Computed values

Task: estimate the PBEsol+DMFT result for Cr5Al2CN2 in R-3m, no. 166 (remark: not the ground state).
Answer: maximum long-time d-shell magnetic moment in the paramagnetic phase 2.621 μB and highest instantaneous on-site magnetic moment of the d electrons 2.947 μB

Task: estimate the DFT (PBEsol) result for CrAl in Fd-3m, no. 227.
Answer: V/N 12.7 A^3/atom

Task: estimate the MVS result for BaLuCuAlO5 in P4mm (on the lattice of BaLuCuFeO5).
Answer: optical reflectivity at a wavelength of 589 nm 6.156 %, optical constant n at 589 nm 1.633, k (589 nm) 0.167, optical constant n at 193 nm 2.217 and k (193 nm) 0.374

Task: estimate the vdW-DF2 result for C15H15N3O2 in P-1 (at 2 GPa).
Answer: V/N 8.5 A^3/atom
In the lab, C15H15N3O2 (P-1) at ambient pressure shows a volume of 9.46 Å³/atom (120 K, diffraction).

Q: What does DFT-LDA give for CrPTe3 in C2/m, no. 12 (-1% isotropic strain within the (001) plane)?
A: The magnetic moment per atom is 0.55 μB per atom.

Task: estimate the mTASK result for InPS3Se in P1, no. 1.
Answer: reciprocal of the direction-averaged inverse hole effective mass 0.927 mₑ

Task: estimate the r2SCAN meta-GGA result for Zr3Fe2Cu in Cmmm, no. 65 (+2% isotropic strain within the (001) plane).
Answer: distance from copper to the furthest atom in its first coordination sphere 3.286 Å and relative change in the (001) interplanar spacing -1.357 %

Task: estimate the r²SCAN+D3(BJ) result for C2Cl16Si6 in P-1 (at 3 GPa).
Answer: CBM effective mass 1.02 mₑ

Task: estimate the DFT (PBEsol) result for Ta2WO8 in Cm, no. 8.
Answer: DOS within ~0.4 eV of EF 0.068 states/eV per atom

Task: estimate the DFT (PBEsol) result for Pb3ZrSn2O9 in Cm.
Answer: V/N 14.1 A^3/atom

Q: What does DFT (PBEsol) give for Tl2TeO2F4 in I4/m, no. 87?
A: The formation energy from the elements is -1.60 eV per atom.

Task: estimate the r²SCAN+D3(BJ) result for CdBi2S4 in R-3m, no. 166.
Answer: V/N 24.3 A^3/atom

Task: estimate the PET-OMAD-S (machine-learned potential) result for Sn2Cd3Se2Te3 in C2/m, no. 12 (remark: without LO-TO splitting).
Answer: maximum zone-center phonon frequency (no LO-TO splitting) 133 cm-1

Task: estimate the TASK result for BaAlGeH in P3m1, no. 156 (+1% [0001] uniaxial strain).
Answer: CBM effective mass 0.46 mₑ

Q: What does r2SCAN meta-GGA give for Mn4SnC2As in P-6m2, no. 187 (constrained to the Mn4GeC2As lattice)?
A: The magnetic moment per atom is 1.07 μB per atom.

Task: estimate the DFT (PBEsol) result for SrPbCu4O6 in C2/m, no. 12 (-4.5% [100] uniaxial strain, lateral dimensions fixed).
Answer: E_strained − E_unstrained 27.45 meV atom⁻¹ and σ_uniaxial (tensile > 0) -15.41 GPa

Task: estimate the PBEsol+DMFT result for Co4PdCu in P-6.
Answer: maximum long-time d-shell magnetic moment in the paramagnetic phase 1.157 μB, highest instantaneous on-site magnetic moment of the d electrons 1.710 μB and quasiparticle mass enhancement 3.006

Q: What does r²SCAN+rVV10 give for PbSe in I4/mmm, no. 139?
A: The optical reflectivity at a wavelength of 589 nm is 45.49 %, the optical constant n at 589 nm is 4.886, the k (589 nm) is 1.098, the optical constant n at 193 nm is 1.026 and the k (193 nm) is 1.176.
In the lab, PbSe (Fm-3m) shows a refractive index of 4.59 (at 3000 nm, average of several specimens, reflection).

Task: estimate the HSE06 hybrid DFT result for CoCuInSb in P2/m, no. 10.
Answer: calculated energy gap 0.00 eV

Q: What does SOGGA give for Ta2Fe3Ni in R-3m, no. 166 (all spins aligned parallel)?
A: The DOS within ~0.2 eV of EF is 0.922 states/eV per atom, the spin polarisation near the Fermi level is 13.88 % and the largest local magnetic moment (spin contribution) is 1.185 μB.

Q: What does r2SCAN meta-GGA give for RbSeO2F in P21/m, no. 11 (+1.6% biaxial strain parallel to (001), zero out-of-plane strain) (remark: doubtful)?
A: The reciprocal of the direction-averaged inverse hole effective mass is 4.078 mₑ.

Q: What does r2SCAN meta-GGA give for CuCrTe2 in R-3m?
A: The C13 is 34.23 GPa, the C33 is 182.6 GPa, the C44 is 2.84 GPa, the largest local magnetic moment (spin contribution) is 3.276 μB and the Poisson's ratio (Voigt–Reuss–Hill average) is 0.378.

Task: estimate the GFN1-xTB (tight binding) result for W2MoSe6 in P-6m2 (at 1.5 GPa).
Answer: V/N 19.1 A^3/atom

Q: What does r²SCAN+D3(BJ) give for C2H6Zn in P21/c, no. 14 (P = 4 GPa)?
A: The V/N is 7.5 A^3/atom.